Simulation summary

r2SCAN0 run on K3B6O10Cl (R3m) finished: calculated bandgap = 8.1 eV
DFT (r2SCAN) run on diphosphorus pentaselenide (P2Se5) (P21/c) finished: atomic volume = 29 A^3/atom [experimental value: volume 26.97 Å³/atom (295 K, diffraction)]
PBE0 run on BGSe (BaGa4Se7) (Pc), on the r2SCAN+rVV10 structure finished: calculated minimum direct band gap = 3.25 eV [experimental value: band gap 2.91 eV (80 K)]
DFT-PBE run on cubic barium difluoride finished: modulus of elasticity in shear (isotropic) = 24.0 GPa, aggregate Young's modulus = 62.6 GPa, orientation-averaged Poisson's ratio = 0.307, elastic stiffness constant C11 = 87.5 GPa, elastic stiffness constant C12 = 37.2 GPa, elastic stiffness constant C13 = 37.2 GPa [experimental value: shear modulus 25.49 GPa (fluorite, single crystal, 298 K, Hill average of single-crystal constants, ultrasonic pulse), Young's modulus 65.4 GPa (298 K, Hill average of single-crystal elastic constants), Poisson's ratio 0.31 (cubic, 293 K, polycrystal average from single-crystal data), C11 90.4 GPa (fluorite, single crystal), C12 41.57 GPa (single crystal, 298 K)]
r2SCAN+D3 run on delta-NaAsSe2 finished: atomic volume = 26 A^3/atom [experimental value: volume 26.13 Å³/atom (diffraction)]
DFT (r2SCAN) run on scheelite-type SrMoO4 (I41/a) finished: cell length c = 11.975 Å [experimental value: a = 5.38, c = 11.97 Å (scheelite type)]
DFT (r2SCAN) run on Al20V2La (Fd-3m) finished: P-wave velocity = 7.42 km s⁻¹, transverse speed of sound = 4.44 km s⁻¹, Debye characteristic temperature = 575 K [experimental value: Debye temperature 430 K (CeCr2Al20-type cubic, powder, calorimetric, heat capacity)]
rVV10 run on zirconium(III) chloride (ZrCl3) (P63/mcm) finished: atomic volume = 26 A^3/atom [experimental value: ZrCl3 (C2/m): volume 40.84 Å³/atom (diffraction)]
PBEsol, at 300 K with vibrations, on the crystal relaxed again in that run on PbFCl-type barium chlorofluoride finished: atomic volume = 23 A^3/atom [experimental value: volume 23.56 Å³/atom (diffraction)]
r2SCAN-L run on zinc-blende beryllium selenide (F-43m) finished: calculated minimum direct band gap = 4.70 eV [experimental value: smallest direct gap 5.5 eV (zincblende, direct gap at zone centre)]
DFT (LDA) run on caesium antimony iodide (Cs3Sb2I9) (P-3m1) finished: length of lattice vector a = 8.159 Å, cell length c = 10.098 Å [experimental value: a = 8.407, c = 10.399 Å (layered polymorph, 300 K, powder XRD)]
r2SCAN+rVV10 run on calcite-type zinc(II) carbonate finished: atomisation energy per atom = 5.21 eV/atom
G₀W₀@HSE06 run on barium manganese trioxide (BaMnO3) (P63mc), on the r2SCAN+U structure finished: calculated bandgap = 4.6 eV
r2SCAN+D4 run on Heusler MnRu2Ge finished: ΔHf = -0.4 eV/atom
optB86b-vdW run on C (Fd-3m) finished: modulus of elasticity in shear (isotropic) = 519 GPa, aggregate Young's modulus = 1115 GPa, orientation-averaged Poisson's ratio = 0.0747, elastic stiffness constant C11 = 1052 GPa, elastic stiffness constant C12 = 129 GPa, elastic stiffness constant C13 = 129 GPa [experimental value: shear modulus 535 GPa (diamond, isotropic average), Young's modulus 1140 GPa (single crystal, GHz ultrasonic interferometry), Poisson's ratio 0.07 (diamond, indenter), C11 1076 GPa (diamond, 300 K), C12 124 GPa (diamond, single crystal, 298 K, adiabatic)]
PBE+D3 run on molybdenum(II) iodide (MoI2) (Cmce) finished: atomic volume = 34 A^3/atom [experimental value: volume 34.64 Å³/atom (diffraction)]